DFT results

crystal  space group  case  theory  remark  result  experiment
anti-CdCl2-type cesium oxide  -  substitutional F on the O site (F_O), under +2% of biaxial strain in the (0001) plane, 8.33% F  HSE06  doubtful: the k-mesh, or the interpolation on it, may be too coarse  computed maximum gap around the Fermi energy 1.038 eV; net spin magnetization integrated over the cell 1 μB  undoped Cs2O (R-3m): band gap 1.65 eV (powder, 4.2 K, optical absorption)
tetragonal MnNi  P4/mmm, tetragonal  -  r2SCAN+rVV10  -  largest local magnetic moment (spin contribution) 3.302 μB  -
hexagonal MnB₂ (manganese diboride)  P6/mmm, hexagonal  substitutional Zr on the Mn site (Zr_Mn), 1 in 8  PBE  doubtful: it includes the strain energy of another functional's geometry  substitution energy -0.6 eV  -
rhombohedral SnSi₄C₃Ge₂  R3m, rhombohedral  (112̄0)-oriented surface, 7.0 Å film  r2SCAN+SOC  doubtful: it includes the strain energy of another functional's geometry  γ_surf 1.0 J m⁻²  -
TaVO5  P21/m  (010) surface, 3.7 Å film  PBEsol  -  γ_surf 0.5 J m⁻²  -
monoclinic SnGe₂Te₃  Cm, monoclinic  -  PBE  -  shortest nearest-neighbor distance 2.847 Å  -
orthorhombic HgCd₃MgTe₅  Imm2, orthorhombic  (100)-oriented surface, 7.0 Å film  MACE-MPA-0 (machine-learned potential)  -  γ_surf 0.2 J m⁻²  -
orthorhombic ZnO (zinc oxide)  Immm, orthorhombic  under -1% of biaxial strain in the (110) plane  LDA  -  computed maximum gap around the Fermi energy 0.651 eV; computed E_LUMO − E_HOMO 0.651 eV  unstrained ZnO (phase not stated): band gap 3.25 eV (nominal ZnOx contact layer)